At the HSE12 level, post-perovskite magnesium metagermanate [Cmcm, No. 63] shows a theoretical smallest valence-to-conduction band gap at the same k-point of 5.300 eV. Experiment gives MgGeO3 (Pbca) an optical gap of 5.68 eV (polycrystal, 295 K, diffuse reflectance).
At the PET-OMat-S (machine-learned potential) level, CaIrNiSi2 [I-4m2] shows a formation enthalpy of -0.77 eV/atom.